Simulation summary

Formula; Symmetry; System; expt.; Method; Remark; Calculated electronic band gap [eV]
tin nitride SnN; No. 189; -; -; HSE06; -; 0.00
LuFCl2; No. 15; -; -; DSH; -; 8.03
CuPS3; No. 136; P = 8 GPa; CuPS3 (P42/mnm) at ambient pressure: band gap = 2.2 eV (298 K, UV-vis diffuse reflectance); LDA; -; 0.54
Nb3Ru4Cu intermetallic; No. 139; -2.4% equibiaxial strain in (001); -; HSE06; -; 0.00
calcium magnesium fluoride Ca2MgF6; No. 139; -; -; HSE06; -; 8.62
francium platinum fluoride FrPtF6; No. 166; (0001) plane strained biaxially by +2%, remaining dimensions unchanged; -; HSE06; -; 0.00
tin tungsten molybdenum selenide Sn2WMoSe8; No. 156; -; -; LDA; -; 0.00
Ga2Al3N3P2; R3m; at 7.5 GPa; -; HSE06; -; 0.00
cadmium sulfide CdS; No. 152; -; CdS (phase not stated): band gap = 2.4 eV (bulk crystal); LDA; doubtful; 0.00
TiV2Rh9; P-3m1; -; -; HSE06; -; 0.00
LiBa2NTe; P4/mmm; -; -; PBEsol; -; 0.00
Pt6InGe; I-42m; -; -; HSE06; -; 0.00
thallium cadmium rhodium chloride TlCdRhCl6; No. 149; -; -; LDA; -; 1.50
Mg2CdPd3Zn2; Immm; -; -; PBEsol; -; 0.00
AlSeH; No. 1; in the GaSeH lattice; -; HSE06+D3(BJ); -; 2.48
Mg2Zn3Se3TeS; No. 8; -; -; GLLB-SC; -; 2.30